* Ti2Si5C7 (space group R3m), -1.5% biaxial strain in the (0001) plane: PBEsol atomic volume 10.8 Å3/atom
* Ga4In2SeTe5 (space group Cm), +1.5% biaxial strain in the (010) plane: rev-vdW-DF2 atomic volume 32.1 Å3/atom
* AlLuSe4Zn (space group I-4), at 1 GPa: LDA atomic volume 22.0 Å3/atom
* Mg4Nb2O9 (space group P63/m): HSE06 atomic volume 11.0 Å3/atom [measured: Mg4Nb2O9 (P-3c1): volume 10.79 Å³/atom (diffraction)]
* AsGa3InSb3 (space group R3m), -1% uniaxial strain along [11-20]: PET-OMat-S (machine-learned potential) atomic volume 29.7 Å3/atom
* Cr3O8Sn (space group P2): r2SCAN atomic volume 10.0 Å3/atom
* L12 Rh3V, -0.8% biaxial strain in the (001) plane: r²SCAN+rVV10 atomic volume 13.3 Å3/atom [measured: unstrained Rh3V (Pm-3m): volume 13.66 Å³/atom (diffraction)]
* GdHS (space group P4/nmm), at 2 GPa: PBEsol atomic volume 14.9 Å3/atom
* BaO6SrTi2 (space group P4/mmm), +1.6% biaxial strain in the (001) plane: PBEsol atomic volume 12.4 Å3/atom
* RbTe (space group P-62m): PBEsol atomic volume 45.5 Å3/atom
* β-N4Si3, -1.6% uniaxial strain along [0001]: PBEsol atomic volume 10.4 Å3/atom [measured: unstrained N4Si3 (P63/m): volume 10.40 Å³/atom (295 K, diffraction)]
* CoN (space group F-43m): CHGNet 0.3.0 (machine-learned potential) atomic volume 9.6 Å3/atom